Simulation summary

Calculations on MgBi2O6 in P-421m with SevenNet-0 (machine-learned potential) yield a ΔEf of -1.19 eV atom⁻¹.
With PBE0-1/3, we obtain for ordered BaHf0.5Zr0.5F6 in C222 a calculated bandgap of 10.66 eV.
Calculations on melilite-type Sr2MnGe2OS6 (in the ferromagnetic phase) with EV93 yield a largest on-site spin moment of 4.292 Bohr magnetons.
With PET-MAD-S 1.6 (machine-learned potential), we obtain for Au2HgSiSSe3 in Cm a volume of 24.9 Å³/atom.
Calculations on CaMnTeSO8 in P3m1 with DD-r2SCANH yield a calculated bandgap of 4.69 eV.
With LDA, we obtain for La2SeH4 in R-3m (remark: doubtful: it includes the strain energy of another functional's geometry) a ΔEf of -1.13 eV atom⁻¹.
Calculations on CH3N3O2Se in P-1 ((010) plane strained biaxially by +0.8%) with HSE06+BSE yield a binding energy Eb of the lowest-energy direct exciton of 3.318 eV and an excitation energy of the lowest-lying bright excitonic state of 3.070 eV.
With SCAN, we obtain for TaNbC2 in C2/m (R-3m order) an average DOS within approximately ±0.4 eV of the Fermi level of 0.319 states/eV per atom.
With HSE06, we obtain for FeVSb2O8F2 in P-1 (constrained to the FeVP2O8F2 lattice) a calculated bandgap of 1.02 eV.
With r²SCAN, we obtain for Al4GaN4As in I-4m2 (+3% uniaxial strain along [001], other dimensions held) a n at 193 nm of 2.552 and an optical constant k at λ = 193 nm of 1.801.
With PET-OMat-S (machine-learned potential), we obtain for B2Al2NP3 in P3m1 (+0.5% uniaxial strain along [11-20]) an E_strain of 0.193 meV/atom and a σ (uniaxial, tension positive) of 0.968 GPa.
Calculations on V5RuGe2 in P-4m2 (-2.4% uniaxial strain along [100]) with HSE06 yield a volume of 12.8 Å³/atom.
Calculations on Pt5Zn in P4/mmm with r2SCAN+rVV10 yield an average DOS within approximately ±0.2 eV of the Fermi level of 1.183 states/eV per atom.
Calculations on SnWMoS6 in P3m1 with r2SCAN+rVV10 yield a calculated bandgap of 0.00 eV.
With HSE06, we obtain for LiMg2AlSe4 in I-4 a volume of 24.7 Å³/atom.
With r2SCAN-L, we obtain for UAu2 in Cmmm (+2% biaxial strain in the (001) plane) a net magnetization of 0.00 μB/atom.
Calculations on NbVRu3Si2 in R3m ((0001) plane strained biaxially by +3%) with r²SCAN yield an ε⊥ (normal to the (0001) plane) of -2.282 %.
Calculations on RbCuInF6 in P-31c with HLE17 yield a largest on-site spin moment of 0.713 Bohr magnetons.
With vdW-DF2, we obtain for Co3Cu3Sn2 in Amm2 an average DOS within approximately ±0.2 eV of the Fermi level of 0.901 states/eV per atom, a spin polarization near the Fermi level of -40.52 % and a largest on-site spin moment of 0.972 Bohr magnetons.
Calculations on CO2 in Cmce with r2SCAN+rVV10 yield a G_VRH of 5.83 GPa, an E_VRH of 14.96 GPa and a Poisson's ratio (Hill) of 0.284. In experiments on CO2 (Pa-3), the Poisson's ratio is 0.26 (80 K). In experiments on CO2 (solid, Pa-3), the Young's modulus is 13.12 GPa (80 K).
Calculations on SiNiGe in Pnma with LDA yield an average DOS within approximately ±0.4 eV of the Fermi level of 0.332 states/eV per atom.
With PBEsol, we obtain for Li2Ba2BiSb in Imma (+2% biaxial strain in the (001) plane, other dimensions held) (remark: doubtful: the gap is so narrow that the bands may be inverted) a hole effective mass (harmonic mean over directions) of 0.145 m0.
With MS2, we obtain for ScAg3As2O8 in C2/m ((100) plane strained biaxially by +2.4%) a calculated bandgap of 1.11 eV.
With r²SCAN, we obtain for SnGe2Si2 in Imm2 (+3% uniaxial strain along [100]) an a-axis lattice constant of 4.183 angstrom, a unit cell dimension b of 4.058 angstrom, a unit-cell edge length c of 28.58 angstrom, a mass density of 4.383 g cm⁻³, a ⟨dNN⟩ of 2.475 angstrom and a minimum distance from Si to its nearest neighbors of 2.407 angstrom.